[GFN1-xTB (tight binding)] ordered MoS1.25Se0.75 (space group P3m1, No. 156) (remark: doubtful: it relaxed to a cell whose proportions differ from the given one's by over 8%): atomic volume = 19 Å³/atom
[PBE] ZrAl2PbO6 (space group R32, No. 155): atomic volume = 11 Å³/atom
[EAM (force field)] bcc Ta: atomic volume = 18 Å³/atom [measured: volume 18.01 Å³/atom (diffraction)]
[PBEsol] ordered Sn0.125Si0.375Ge0.5 (space group P-43m, No. 215), (001) in-plane biaxial strain of -2%: atomic volume = 22 Å³/atom